DFT results

* tetragonal Tl2SnTeSe4 in I4/mcm, gap: HSE06, wavelength: 589, thickness: 500: HSE06 (with r²SCAN's spin-orbit coupling added) computed E_gap with SO coupling 0.63 eV, computed band gap indirectness with SOC (E_dir − Eg) 0.00 eV
* monoclinic CuAlSeS in Cc, (010) slab: r2SCAN meta-GGA valence band maximum below the vacuum level 5.56 eV
* monoclinic SrGa2Sb2 in P2/m, (001) slab: r2SCAN meta-GGA γ_surf 0.41 J/m^2
* orthorhombic BaGe6N8 in Imm2: r2SCAN meta-GGA incompressibility 131 GPa
* monoclinic KSH in P2_1/m, (001) slab: r2SCAN meta-GGA valence band maximum below the vacuum level 4.78 eV
* tetragonal CuCd2InS4 in I-42m, (111) slab: r2SCAN meta-GGA (remark: may be polar) γ_surf 0.65 J/m^2
* ternary skutterudite Ge3Ir2Se3 in R-3, (10-11) slab: r²SCAN+rVV10 electron work function 4.81 eV
* rhombohedral Bi3Sb in R3m: r2SCAN meta-GGA localized surface plasmon resonance quality factor −ε1/ε2 at 1550 nm 0.00, power reflection coefficient at 1550 nm 74 %, reflectivity difference ΔR between polarisations at λ = 1550 nm 10 points
* orthorhombic LiInSiO4 in Pnma: HSE06 hybrid DFT ΔHf -2.35 eV per atom
* tetragonal MgAl2SiN4 in I-42m: HSE06 hybrid DFT computed min. direct gap 4.68 eV
* orthorhombic Ba2ZnS3 in Pnma: phonons at Γ and the response to a field (r²SCAN+rVV10) static relative permittivity supplied to AMSET 12.0, effective polar-mode energy Epo 32 meV
* rhombohedral As2TeS2 in R-3m: HSE06, on the structure from r²SCAN+rVV10, of the electrons alone, at long wavelengths birefringence Δn calculated with HSE06 2.276, refractive index from the HSE06 hybrid functional 5.047
* triclinic Ti8SnSi7 in P-1: r2SCAN meta-GGA net magnetization 0.00 μB per atom
* CsY(SeO3)2 in Pa-3, (111) surface: r2SCAN meta-GGA γ_surf 0.61 J/m^2
* Sr2Cu15Zn2 in R-3m, (01-12) surface: r2SCAN meta-GGA γ_surf 1.24 J/m^2
* PbSbO2Cl in Cmcm: r²SCAN+rVV10 mean atomic volume 18.6 Å3/atom; vs lab value: volume 18.69 Å³/atom (diffraction)
* rhombohedral ScGa(BO3)2 in R-3: HSE06 hybrid DFT ΔHf -2.70 eV per atom
* monoclinic Ca2BN in C2/m: r2SCAN meta-GGA ΔHf -0.82 eV per atom
* tetragonal Cd3BeSe4 in I-42m: HSE06 hybrid DFT net magnetization 0.00 μB per atom
* PdSiS3 in C2/m: r2SCAN meta-GGA mean atomic volume 22.2 Å3/atom
* orthorhombic Ca2Ga2O5 in Pbca, (011) slab: r2SCAN meta-GGA γ_surf 1.27 J/m^2
* monoclinic Cu2HgIn2S5 in Cm: Boltzmann equation in r²SCAN (remark: without scattering by electrons) lattice thermal conductivity anisotropy ratio κ_max/κ_min at room temperature (BTE, r2SCAN) 1.94, lowest directional κL at room temperature (r2SCAN, phonon BTE) 1.15 W m⁻¹ K⁻¹, isotropic average of the lattice thermal conductivity at room temperature at the r2SCAN level 1.55 W m⁻¹ K⁻¹
* tetragonal PbBi2Nb2O9: r²SCAN+rVV10 ρ 8.49 g/cc, ΔE vs. competing phases 23 meV/atom, cohesion energy 5.58 eV per atom
* monoclinic ZrSi2O6 in C2/c: r²SCANh computed min. direct gap 6.67 eV, ρ 3.52 g/cc, ΔE vs. competing phases 59 meV/atom
* tetragonal Al2SiSe in I-42d: rev-vdW-DF2 mean atomic volume 23.7 Å3/atom
* trigonal LaCrTeO6 in P-31c: Boltzmann equation in r²SCAN+U (remark: without scattering by spins) κL,max/κL,min at room temperature from the r²SCAN+U phonon BTE 1.37, κ_lat along the lowest-conductivity axis (T = 300 K, BTE, r²SCAN+U) 6.26 W m⁻¹ K⁻¹, isotropically averaged lattice contribution to the thermal conductivity at room temperature (DFT+U, r2SCAN functional) 7.82 W m⁻¹ K⁻¹
* trigonal HgPd2Te3 in P-3m1, (0001) slab: r²SCAN+rVV10 electron work function 4.98 eV
* rhombohedral NaBi2FeO6 in R3: r²SCAN+U rigidity modulus 54 GPa, modulus of elasticity in tension 141 GPa
* monoclinic LiCu3Ge in P2_1/m: r2SCAN meta-GGA width of the photon-energy interval showing hyperbolic behaviour 0.00 eV, chroma C* 10, lightness L* 79, a* (+ red, − green) 7, CIELAB b* 7, minimum ħω_p over polarizations 5.34 eV
* hexagonal Fe3InSi2 in P6/mmm: r²SCAN+DMFT at 600 K with a fixed double counting DMFT luminous transmittance of a 10 nm thick metallic film 34 %, energy gap of the paramagnetic phase in the DMFT optical-response calculation 0.0 eV, conductivity spectral weight from 0 to 0.5 eV in DMFT, normalised to its band-theory value 72 %, absorption coefficient at a wavelength of 5000 nm from dynamical mean-field theory 32.3 per μm, reflectivity at 5000 nm (DMFT) 85 %, share of incident solar energy absorbed by a flat surface in DMFT 47.4 %
* pyrochlore Y2Hf2O7 in Fd-3m: HSE06 hybrid DFT computed min. direct gap 4.80 eV, ρ 7.53 g/cc, ΔE vs. competing phases 38 meV/atom
* PrMgSn in I4/mmm: r2SCAN meta-GGA average interband ε2 from 800 to 2500 nm 21.5, average C_abs/V of a small sphere in water (λ = 700–1350 nm) 6.8 μm² per μm³, average C_abs/V of a small sphere in water (λ = 400–700 nm) 13.7 μm² per μm³